DFT results

1. tetragonal MgGa₄ (I4/m): r2SCAN+D4 calculated band gap 0.00 eV
2. Sc2AsPSe8 (C2): HSE06+D3(BJ) calculated band gap 1.14 eV
3. ThSi2-type YSi₂, +3% uniaxial strain along [100], other dimensions held: HSE06 hybrid DFT calculated band gap 0.00 eV; vs experiment: unstrained YSi2 (phase not stated): band gap = 0 eV (metallic, no gap)
4. orthorhombic PbSbO₂Br (Cmcm): HSE06 hybrid DFT calculated band gap 2.81 eV; vs experiment: PbSbO2Br (alloy, I4/mmm): band gap = 2.67 eV (UV/Vis diffuse reflectance)
5. orthorhombic Eu₄AgAs (Cmmm): HISS calculated band gap 0.00 eV
6. MgGeN2 (R3m), +1% uniaxial strain along [0001]: HLE17 calculated band gap 0.50 eV; vs experiment: MgGeN2 (Pna21): band gap = 4.28 eV (film, optical transmittance)
7. tetragonal Cu₂GaBS₄ (I4̄2m): N12-SX calculated band gap 1.92 eV
8. trigonal PbGe₈Si₃ (P3m1): HSE06 hybrid DFT calculated band gap 0.00 eV
9. orthorhombic HfTaNbAl₉ (Fmm2): r2SCAN meta-GGA calculated band gap 0.00 eV
10. trigonal W₂CrSi₂C₅ (P3m1), on the lattice of W2HfSi2C5: r2SCAN meta-GGA calculated band gap 0.00 eV
11. orthorhombic LaPd₂Al (Pmmn): HSE06 hybrid DFT calculated band gap 0.00 eV
12. monoclinic TeBr₃ (Cm), at 2 GPa: HSE06+D3 calculated band gap 2.88 eV